- scheelite ScVO₄, nickel on the vanadium site (Ni_V), 1 in every 4 substituted: PBEsol total magnetization of the cell 3 μ_B, largest on-site spin moment 1.304 μ_B
- Hf₂CoAl₃ (space group P6₃/mmc), neutral hafnium vacancy (V_Hf), 36-atom host supercell: HSE06 (remark: doubtful) total magnetization of the cell 10.87 μ_B
- (11-20) CsYMnBr₆ surface (space group P312), 14.0 Å thick film: PBEsol E_vac − E_CBM 3.8 eV
- ramsdellite TiO₂ (space group Pnma), calcium on the titanium site (Ca_Ti), doped with 12.5% calcium: DD-PBE0 calculated electronic gap between occupied and empty levels 2.110 eV, total magnetization of the cell 2 μ_B, largest on-site spin moment 0.732 μ_B
- L10 TiAl, scandium on the aluminum site (Sc_Al), 1 in every 16 substituted: HSE06 electronic density of states near the Fermi level (within about 0.4 eV) 0.650 states/eV per atom
- SrPF (space group Cmcm): r²SCAN cell volume per atom 19 Å^3/atom
- α-TeO₂ (space group P4₁2₁2), hydrogen on the oxygen site (H_O), 1 in every 16 substituted: r2SCAN+D3(BJ) calculated widest DOS gap near the Fermi level EF 1.629 eV, calculated electronic gap between occupied and empty levels 0.673 eV [measured: undoped TeO2 (P41212): band gap 3.58 eV (powder, 295 K, diffuse reflectance)]
- Cs₂TiBr₅I (space group I4mm): PBEsol (remark: without LO-TO splitting) highest optical phonon frequency at Γ 251 cm⁻¹
- AlB2-type MoB₂, neutral boron vacancy (V_B), 24-atom cell, Mo-rich growth conditions: r²SCAN energy of formation -0.8 eV
- W (space group Pm-3n), Pb substituting for W (12-fold site), 1 in 32: PBEsol energy of substitution 3.2 eV
- YHfPt₆ (space group P4/mmm), neutral platinum vacancy (V_Pt) (next to 8 Pt and 4 Y), 32-atom host supercell: PBEsol electronic density of states near the Fermi level (within about 0.4 eV) 0.479 states/eV per atom
- MgZrSb₂ (space group P-3m1), copper on the magnesium site (Cu_Mg), 1 in every 9 substituted: r²SCAN energy of substitution 1.4 eV